formula & space group & case & method & remark & result & experiment \\
\hline
monoclinic GaTaCl8 (gallium tantalum chloride) & P2, monoclinic & - & PET-OMat-S+D3(BJ) (machine-learned potential) & without LO-TO splitting & top optical phonon 414 cm-1 & - \\
cubic Rb4Ca3CdCl12 (rubidium calcium cadmium chloride) & Im-3m, cubic & ε = +1.5% along [001], all other strain components zero & HSE06@PBE & - & computed band gap 6.10 eV & - \\
tetragonal GdCo4B4 (gadolinium cobalt boride) & P42/nmc, tetragonal & ε_[110] = +2.4%, uniaxial & MACE-MPA-0 (machine-learned potential) & - & volume 9.9 Å³/atom & - \\
CrMoO6 (chromium molybdenum oxide) & - & 2D sheet, ε_biax = -1% in plane & HSE06 & - & computed smallest direct gap 2.759 eV & - \\
orthorhombic CrSBr & Pmmn, orthorhombic & - & HSE06 & - & largest spin moment on one atom 3.102 μB & ordered moment 3.09 μB (orthorhombic FeOCl-type, for Cr, 1.8 K, neutron powder diffraction) \\
tetragonal Ga2AlSb3 (gallium aluminum antimonide) & I-4m2, tetragonal & - & HSE06@PBE & - & computed band gap 0.72 eV & - \\
trigonal ordered Ta0.5Nb1.5Mo & P-3m1, trigonal & under +1.5% shear between [0001] and [1-100] & PET-MAD-S 1.6 (machine-learned potential) & - & energy relative to the unstrained cell 0.703 meV/atom; shear stress 0.874 GPa & - \\
NaInS2 & R-3m & +3% biaxial strain in the (0001) plane, other dimensions held & PET-MAD-S 1.6 (machine-learned potential) & - & energy relative to the unstrained cell 16.59 meV/atom; mean in-plane stress, positive in tension 3.970 GPa & - \\
Ag6ZnSn & Pmm2 & +2.4% biaxial strain in the (100) plane & PET-OMAD-S (machine-learned potential) & - & energy relative to the unstrained cell 8.371 meV/atom; mean in-plane stress, positive in tension 3.145 GPa & - \\
rhombohedral Nb8C5 (niobium carbide) & R-3m, rhombohedral & - & SevenNet-l3i5 (machine-learned potential) & - & volume 13.6 Å³/atom & - \\
antifluorite Na2Se & - & ε = +2% along [001], all other strain components zero & HSE06@PBE & - & computed band gap 2.78 eV & - \\
rhombohedral Y3AlN4 (yttrium aluminum nitride) & R-3m, rhombohedral & - & SevenNet-l3i5+D3(BJ) (machine-learned potential) & - & volume 12.9 Å³/atom & - \\
tetragonal K2ZrWO6 (potassium zirconium tungsten oxide) & P4/mmm, tetragonal & - & PET-OMat-S (machine-learned potential) & - & lowest optical phonon at the zone centre (negative if imaginary) -111.8 cm⁻¹ & - \\
Lu2Pb2O7 & C2/m & - & PBEsol & - & elastic Debye temperature 227.6 K & - \\
tetragonal ordered YSc0.5In0.5N2 & I4/mmm, tetragonal & +2% biaxial (110) strain at constant perpendicular cell length & PET-OMAD-S+D3(BJ) (machine-learned potential) & - & energy relative to the unstrained cell 12.72 meV/atom; mean in-plane stress, positive in tension 7.623 GPa & - \\
alpha-LiAlO2 & R-3m, rhombohedral & ε_[0001] = -0.5%, uniaxial & rigid-ion Morse (force field) & - & energy relative to the unstrained cell 0.157 meV/atom; uniaxial stress, positive in tension -1.270 GPa & - \\
cubic ordered Hf0.5Ti0.5 & Pm-3m, cubic & - & PW91 & doubtful: it includes the strain energy of another functional's geometry & energy relative to the C2 structure 116.5 meV/atom & - \\
trigonal ordered Sn0.5Ge0.5Se2 & P-3m1, trigonal & - & LDA & - & elastic constant C33 31.58 GPa; elastic constant C44 10.68 GPa; Poisson's ratio (Hill average) 0.299 & - \\
Sb2S3 & C2/m & -4.5% uniaxial strain along [100] & PBE+D3(BJ) & - & mean electron mass 0.23 m_e & - \\
monoclinic Ti4PtNi3Si4 (titanium platinum nickel silicide) & Pm, monoclinic & ε_biax = +2.4% in the (001) plane & vdW-DF-cx & - & computed band gap 0.00 eV & - \\
hexagonal diamond Si & - & ε_biax = +3% in the (0001) plane & PBEsol & - & lattice constant a 3.939 Å; lattice constant c 6.262 Å; density 2.217 g/cm³; mean distance to the nearest neighbour 2.373 Å; shortest distance from Si to its first shell of neighbours 2.373 Å; longest distance from Si to its first shell of neighbours 2.397 Å & unstrained Si (diamond cubic, Fd-3m): density 2329 kg/m³, or 2.329 g/cm³ (298 K); unstrained Si (δ, hP4, P63/mmc): a = 3.8, c = 6.28 Å (metastable, decompressed from β-Si) \\
cubic perovskite SrFeO3 & - & - & PBEsol & - & lattice constant a 3.795 Å; density 5.816 g/cm³; mean distance to the nearest neighbour 2.055 Å & a = 3.869 Å (perovskite, cubic or pseudocubic cell), density 5.488 g/cm³ (perovskite, from unit-cell volume) \\
tetragonal Sr2ZrSnO6 (strontium zirconium tin oxide) & I4/m, tetragonal & - & PBE & - & mean electron mass 0.49 m_e & - \\
TaTiRu3Co3 & P4mm & - & r2SCAN & - & density of states within about 0.2 eV of the Fermi level 1.105 states/eV per atom & - \\